Computed values

When Al5Bi2LaS12 [No. 142] is calculated with DFT (r2SCAN), the E_f is -1.2 eV atom⁻¹.
When Hg5S4O14 [P-1] is calculated with rev-vdW-DF2, the density ρ is 5.75 g/cm3 and the ΔE vs. competing phases is 23 meV atom⁻¹.
We ran DFT (r2SCAN) on ScVC2 [Pnma] and found that its net spin moment is 0.0 μ_B/atom.
We ran r2SCAN+rVV10 on the (100) SrCsAsSe4 surface [No. 4] and found that its surface energy σ is 0.3 J/m^2.
When the (041) W2TaB surface [No. 63] is calculated with DFT-PBEsol, the surface energy σ is 4.0 J/m^2.
In the lab, Pb2Sb2O7 (Fd-3m) shows a volume of 12.78 Å³/atom (diffraction). When Pb2Sb2O7 [No. 109] is calculated with DFT (r2SCAN), the mean atomic volume is 14 Å³/atom.
We ran r2SCAN+U on AuCuO2 [No. 14] and found that its mean atomic volume is 13 Å³/atom.
When CuTeSeI [No. 14] is calculated with r2SCAN+rVV10, the E_f is -0.2 eV atom⁻¹.
We ran DFT (r2SCAN) on LaSr3O4 [No. 221] and found that its mean atomic volume is 17 Å³/atom.
We ran hybrid DFT (HSE06) on Ge3O3N2 [No. 36] and found that its calculated energy band gap is 3.5 eV.
When Mo3W8Te6S16 [No. 150] is calculated with r2SCAN with independent particles and HSE06's gap, at long wavelengths, the independent-particle birefringence Δn in the long-wavelength limit is 0.695 and the index of refraction n(λ → ∞) at the independent-particle level is 3.55.
When SiTe2 [No. 122] is calculated with r2SCAN with the gap of HSE06, with independent particles, the extinction coefficient κ of the film at a wavelength of 532 nm is 0.01 and the film n at 532 nm is 3.28.
When La2TiNbO3N3 [R3] is calculated with DFT (r2SCAN), the optical permittivity ε_opt is 8.61, the frequency of the lowest-lying optic mode at the zone centre is -45 cm^-1 and the ω_max(Γ) with LO–TO splitting is 928 cm^-1.
When Mo4VGeB2 [No. 140] is calculated with DFT (r2SCAN), the logarithmic average phonon frequency ω_log in r2SCAN is 25.1 meV, the intrinsic London penetration depth is 51 nm, the r2SCAN superconducting coherence length in the clean limit is 159 nm, the superconducting gap variation over the Fermi surface (r2SCAN) is 30 % and the r2SCAN product λ⟨ω²⟩ of EPC constant and mean square phonon frequency is 499 meV².
When Pd4CuO5 [No. 15] (temperature: 300) is calculated with Boltzmann equation in r2SCAN+U, the r2SCAN+U BTE mode-averaged phonon linewidth normalized by frequency at 300 K is 0.43 % and the proportion of κ_lat due to intermode phonon tunnelling at 300 K (Boltzmann transport, r²SCAN+U) is 0.79 %.
We ran DFT (r2SCAN) on Zn2TaN3 [Imm2] and found that its mean atomic volume is 13 Å³/atom.